DFT results

Within DFT-HSE06, Rb3As [P63/m] is found to have a calculated bandgap energy of 0.0 eV.
Within DFT-HSE06, NaNH2 [P4222] is found to have a calculated bandgap energy of 3.4 eV.
Within r²SCAN+rVV10, hexagonal CsMo2NbS6 [P-6] is found to have a calculated bandgap energy of 1.1 eV.
trigonal OSeZr [P3m1] was studied in DFT-HSE06, where its calculated bandgap energy equals 1.4 eV.
triclinic Co3F12Mn [P-1] was studied in DFT-HSE06, where its calculated bandgap energy equals 3.2 eV.
orthorhombic LaScSe3 [Pnma] was studied in HSE06 with spin-orbit coupling, where its calculated bandgap energy equals 2.1 eV.
orthorhombic Au2BaEu2Sb2 [Immm] was studied in DFT-PBE, where its calculated bandgap energy equals 0.0 eV.
rhombohedral N4Sr2Zn2Zr [R-3m] was studied in DFT-HSE06, where its calculated bandgap energy equals 1.6 eV.
cubic BH8N [F-43m] was studied in DFT-PBE, where its calculated bandgap energy equals 6.3 eV.
Within DFT-r2SCAN, monoclinic O2S3Sb2Sr2 [C2/m] is found to have a calculated bandgap energy of 1.3 eV. Experiment gives O2S3Sb2Sr2 (P21/c) a band gap of 2.44 eV (powder, diffuse reflectance).
Within DFT-HSE06, rhombohedral AgScSe2 [R-3m] is found to have a calculated bandgap energy of 1.9 eV.
monoclinic As2CdLa [P21/m] was studied in DFT-HSE06, where its calculated bandgap energy equals 0.0 eV.
NH4I [P-43m] was studied in DFT-r2SCAN, where its calculated bandgap energy equals 4.0 eV.
CsCaCl3 [P63/mmc] was studied in DFT-HSE06, where its calculated bandgap energy equals 6.5 eV.
Within DFT-HSE06, zircon-type O4ScV is found to have a calculated bandgap energy of 4.2 eV. In the lab, O4ScV (I41/amd) shows an optical gap of 3.49 eV (77 K, lowest band of the luminescence excitation spectrum).
orthorhombic K2SiZn [Cmcm] was studied in DFT-HSE06, where its calculated bandgap energy equals 0.8 eV.
Within r²SCANh, BiTaO4 [Pnc2] is found to have a calculated bandgap energy of 4.4 eV. In experiments on BiTaO4 (phase not stated), the band gap is 2.7 eV.
hexagonal As2NaPt2Y [P63/mmc] (NM calculation) was studied in DFT-r2SCAN, where its calculated bandgap energy equals 0.0 eV.
hexagonal La2Si3Zn [P6/mmm] was studied in DFT-PBE, where its calculated bandgap energy equals 0.0 eV.
AcAlF6 [R-3m] was studied in DFT-HSE06, where its calculated bandgap energy equals 9.9 eV.
Within DFT-HSE06, triclinic As2Rb6Te7 [P-1] is found to have a calculated bandgap energy of 0.9 eV.
Within DFT-r2SCAN, monoclinic La8PTi [C2] is found to have a calculated bandgap energy of 0.0 eV.
Within DFT-HSE06, tetragonal ordered BiOI0.5Br0.5 [P4mm] is found to have a calculated bandgap energy of 2.3 eV. When BiOI0.5Br0.5 (alloy, P4/nmm) is measured, the band gap is 1.86 eV (optical absorption edge).
Within HSEsol, Ba3SiTeS4 [Pnma] is found to have a calculated bandgap energy of 3.1 eV.
triclinic CuGa4S8Zn [P1] was studied in DFT-r2SCAN, where its calculated bandgap energy equals 0.2 eV.
trigonal CsNO2 [P3121] was studied in r²SCAN+rVV10, where its calculated bandgap energy equals 2.7 eV.
Within DFT-r2SCAN, orthorhombic AsBe3P [I212121] is found to have a calculated bandgap energy of 1.0 eV.
hexagonal BiSe2Tl [P63/mmc] was studied in DFT-HSE06, where its calculated bandgap energy equals 0.7 eV.
tetragonal ordered Rb0.5Na0.5InTe2 [P4/mcc] was studied in DFT-HSE06, where its calculated bandgap energy equals 1.5 eV.
Within DFT-HSE06, SrGeTeO6 [P312] is found to have a calculated bandgap energy of 5.2 eV.
hexagonal AlLiO2 [P63mc] was studied in DFT-HSE06, where its calculated bandgap energy equals 8.3 eV.
Li3SbSe4 [P-42m] was studied in DFT-HSE06, where its calculated bandgap energy equals 1.7 eV.